Mn3GaN (space group Pm-3m)
functional: PBEsol
magnetization M: 0.57 μB/atom

SrHg2 (space group P6/mmm)
functional: r2SCAN
C33: 36.07 GPa
C44: 13.17 GPa
isotropic Poisson ratio (VRH): 0.315
longitudinal acoustic velocity (polycrystalline average): 2.477 km s⁻¹
transverse acoustic velocity vT in polycrystalline form: 1.288 km s⁻¹
elastic-constant Debye temperature TD: 139.9 K

Hg2SSe (space group Cm)
functional: Stillinger-Weber (force field)
cell volume per atom: 26.6 Å^3/atom

ScInN2 (space group Cm), -1.2% uniaxial strain along [100]
functional: PBEsol
maximum first-shell bond length around indium: 2.341 Å
average lateral strain: 0.357 %

Ga4NPAs2 (space group Pmm2)
functional: GFN1-xTB (tight binding)
remark: doubtful: it relaxed to a cell whose proportions differ from the given one's by over 8%
cell volume per atom: 26.3 Å^3/atom

stannite-type Cu2CdSnSe4, under uniaxial strain of +3% in the [110] direction
functional: r2SCAN
strain energy Es: 4.189 meV per atom
tension-positive uniaxial stress: 1.858 GPa

SnGeSi6 (space group P-42m), under uniaxial strain of +2.25% in the [110] direction
functional: HSE06@PBE
calculated band gap: 0.64 eV

zinc blende ZnS (space group F-43m)
functional: LDA
εs: 8.8
experiment: static permittivity 8.9 (300 K, oscillator fit to infrared reflectivity)

Cs2Ge2Cl3Br3 (space group Cm), biaxially strained by -1.2% in the (001) plane
functional: LDA
maximum first-shell bond length around cesium: 3.830 Å
(001) out-of-plane strain: 0.303 %

Cs2AuCuO2 (space group C2/m)
functional: PBE
harmonic average of the effective mass of holes over crystal directions: 0.632 m_0

MgZnSeTe (space group R3m)
functional: PBEsol
lowest zone-centre optic mode frequency (negative when imaginary): 46.98 cm^-1
mean electronic dielectric constant ε∞: 6.630
polarization-averaged long-wavelength refractive index: 2.575

CdZnSe2 (space group P-4m2)
functional: PBE
a-axis length: 4.200 Å
c-axis length: 6.022 Å
calculated density: 5.247 g/cm³
average nearest-neighbor distance ⟨dNN⟩: 2.546 Å

IrPt3Si4 (space group Pm)
functional: PET-MAD-S 1.6 (machine-learned potential)
cell volume per atom: 14.9 Å^3/atom

Al4As3Sb (space group R3m), biaxially strained by -1% in the (0001) plane
functional: PET-OMAD-S (machine-learned potential)
cell volume per atom: 24.0 Å^3/atom

InGaAl2N4 (space group I-4), under uniaxial strain of -1.2% in the [100] direction
functional: PBE0@PBE
calculated smallest valence-to-conduction band gap at the same k-point: 4.096 eV

Cu3AsSe2S2 (space group Cmm2)
functional: HSE06
calculated band gap: 0.00 eV